crystal; symmetry; case; theory; remark; calculated band gap [eV]; experiment
CaMgAuIn; -; (110) film, about 12 Å thick (on the ordered crystal's own axes), with Zn for the outermost In; HSE12s; -; 0.00; -
(112̄0)-oriented rhombohedral SnSi₃C surface; R3m; 7.4 Å film; optPBE-vdW; -; 0.00; -
monoclinic Sr₂Zn₂InGa₅; C2; -; LDA; -; 0.00; -
inverse perovskite Ba3PbO; Pm-3m; -; HSE06; -; 0.00; -
(001)-oriented orthorhombic LaCoO₃ surface; Pnma; 10.8 Å film; r2SCAN; -; 0.00; bulk LaCoO3 (perovskite, R-3c): band gap 0.8 eV (approximate value)
(001)-oriented tetragonal LiYF₄ surface; I4₁/a; 10.7 Å film; HISS; -; 10.04; bulk LiYF4 (scheelite, I41/a): band gap 10.3 eV (single crystal)
(112̄0)-oriented trigonal LaSnSbO₆ surface; P312; 8.0 Å film; HSE06; -; 3.88; -
orthorhombic H₃InNF₃; Aem2; -; HSE06; -; 6.25; -
(010)-oriented orthorhombic LaRu₂B₂ surface; Fddd; 6.8 Å film; HSE03; -; 0.00; -
(112̄0)-oriented rhombohedral K₄ZnSb₂ surface; R3̄m; 14.8 Å film; HSE12; -; 1.18; -
(110)-oriented cubic Cs₂GeBr₆ surface; Fm3̄m; 15.1 Å film; PBEsol; -; 0.91; -
triclinic Cu₃Ga₃S₂O₄; P1̄; -; mTASK; -; 2.08; -
(112̄0)-oriented rhombohedral AlBAs₂ surface; R3m; 7.3 Å film; HSE06; -; 1.44; -
monoclinic Cu₂NiAg₃Al₂; Pm; -; HSE06; -; 0.00; -
TiIrGe; P-6m2; (11-20) surface, 4.2 Å film; r2SCAN+SOC; -; 0.00; bulk TiIrGe (Pnma): band gap 0 eV (a metal, no gap)
trigonal Nb₄CoPtAl₆; P3̄m1; -; PBEsol; -; 0.00; -
Cu2TiTe3; P21/m; sheet, 1 layer; HSE06+D3(BJ); doubtful; 0.46; -
Co2PtPd; P4/nmm; (100) surface, 6.6 Å film; HSE06; -; 0.00; -
tetragonal BaSr₂CaMg₄Co₄Ga₈; I4/mmm; -; HISS; -; 0.00; -
cubic Hf₃Pb; Pm3̄m; -; PBEsol; -; 0.00; -
NaO3Cl; P213; -; TASK; -; 7.19; -
orthorhombic CaMg₂S₃; Immm; -; SCAN+rVV10; -; 3.53; -
InNbO4; P2/c; -; PBEsol+DMFT; -; 4.61; -
(110)-oriented tetragonal SrSc₄Zn₅ surface; P4/mmm; 7.2 Å film; PBEsol; -; 0.00; -
(112̄0)-oriented rhombohedral Pt₂NiGe₄ surface; R3̄m; 3.9 Å film; HSE06; -; 0.00; -
InGa4AsSb4; Cm; (010) surface, 4.3 Å film; r2SCAN; -; 1.31; -
Mo2RhNi; Pmmm; (110) surface, 6.6 Å film; HISS; -; 0.00; -
ScZr₈; -; slab model of the (101̄0) surface, about 7 Å thick ({11-20} on the underlying hexagonal axes), with Hf for the outermost Zr; r2SCAN; -; 0.00; -
MgPt3Ga3; R-3; -; r2SCAN+SOC; -; 0.00; -
YCo2In; Pmma; -; HISS; -; 0.00; -
(101)-oriented tetragonal YB₂C₂ surface; I4/mcm; 10.6 Å film; HSE06; -; 0.00; bulk YB2C2 (phase not stated): band gap 0 eV (a metal, no gap)
monoclinic BaSbAs; P2₁/m; -; HSE06; -; 0.00; -